NaLi2Sb [Fm-3m], neutral Li-on-Sb antisite, 32-atom cell / r2SCAN / mean outward NN displacement Δr around the defect: 0.080 Å / largest atomic shift in the host crystal: 0.080 Å
(101̄1) Ta₆Al₇ surface [R3̄m], 4.4 Å slab / PBEsol / E_vac − EF: 4.19 eV
Fe₃CoP₄ [Pm], substitutional Ni on the Co site (Ni(Co)), substituted fraction x = 1/4 / PBEsol / unit-cell parameter a: 5.016 Å / cell parameter along the b axis: 3.131 Å / lattice parameter c: 5.605 Å / average of the 10 shortest interatomic distances from the doping site: 2.438 Å / relative variation of the volume per atom: 0.354 %
(001) NaSO₂ surface [P2/c], 8.6 Å slab / r2SCAN / E_vac − EF: 4.10 eV
B1 indium(III) arsenide, substitutional Si on the As site (Si(As)), substituted fraction x = 1/16 / HISS / N(E) within ~0.4 eV of EF: 0.442 states/eV per atom
CsKCd₂P₂ [C2/m] / PBEsol / volume: 29.4 Å³ per atom
Ba₄Si₃Ge₉ [Cm] / PET-MAD-S 1.6 (machine-learned potential) / elastic Debye temperature θD: 200.8 K
SrClBr [P4/nmm], neutral Cl vacancy, 24-atom cell / PBEsol+D3(BJ) / total spin moment ms of the cell: 0.999 μB / largest on-site spin moment: 0.027 μB
(001) Sc₂Ge surface [P4/nmm], 14.8 Å slab / vdW-DF3-opt2 / N(E) within ~0.2 eV of EF: 0.698 states/eV per atom
MnPd₃ [P6₃/mmc], neutral Pd-on-Mn antisite (Pd(Mn)), 24-atom supercell, Pd-rich conditions / PET-OMat-S (machine-learned potential) / defect formation energy: 0.00 eV
LiBaBiICl₅ [P1] / SevenNet-l3i5 (machine-learned potential) / transverse acoustic velocity vT in polycrystalline form: 1.401 km s⁻¹ / elastic Debye temperature θD: 146.4 K
(112̄0) SrPuO₄ surface [R3̄m], 7.8 Å slab / HSE06 / ionization energy: 5.15 eV
ThOPo [P4/nmm], atomically thin sheet, 2L / r2SCAN+D3(BJ) / electron affinity (EA): 4.28 eV
CuSiO3 [Pmma] / HSE06+D3(BJ) (remark: not the ground state) / theoretical HOMO-LUMO gap: 3.865 eV / largest on-site spin moment: 0.751 μB
SrCu₂B₂O₆ [I4/mcm], substitutional Ag on the Cu site (Ag(Cu)), substituted fraction x = 1/8 / r2SCAN (remark: not the ground state) / unit-cell parameter a: 9.085 Å / lattice parameter c: 6.637 Å / average of the 4 shortest interatomic distances from the doping site: 2.097 Å / relative variation of the volume per atom: 1.339 %
(0001) MoPt₃Ni₃ surface [P6₃/m], 8.6 Å slab / HSE06 / E_vac − EF: 5.27 eV
Ti₆GaSi [P6̄m2], substitutional As on the Si site (As(Si)), substituted fraction x = 1/6 / r2SCAN / N(E) within ~0.4 eV of EF: 0.875 states/eV per atom
CaIn2Bi2 [P63/mmc], Ta substituting for Ca, 1 in 6 / HSE06 (remark: doubtful: the moment doesn't fit the electron count, so bands are partly filled on this k-mesh) / theoretical HOMO-LUMO gap: 0.000 eV / total spin moment ms of the cell: 0.510 μB / largest on-site spin moment: 0.949 μB
monoclinic digallium triselenide / r2SCAN+D3(BJ) / theoretical widest gap in the density of states around EF: 1.668 eV / theoretical HOMO-LUMO gap: 1.668 eV; vs experiment: band gap 2.28 eV (optical absorption edge)
(010) La₂Fe₂Al₂C surface [C2/m], 10.5 Å slab / r2SCAN+rVV10 / theoretical energy gap: 0.00 eV
ScHf2Co4Si4 [C2/m], neutral Hf vacancy, 33-atom cell / PBEsol (remark: doubtful: it relaxed to a cell whose proportions differ from the given one's by over 8%) / N(E) within ~0.4 eV of EF: 0.700 states/eV per atom
BaSrCo₃O₅ [Imm2] / PBEsol / mean interatomic distance between barium and its 8 nearest neighbouring atoms: 2.728 Å
PdPb2 [I4/mcm], (100) surface, 17.2 Å film / LDA / N(E) within ~0.2 eV of EF: 0.538 states/eV per atom
Ca₆SnSiNF [F4̄3m] / LDA / volume: 21.0 Å³ per atom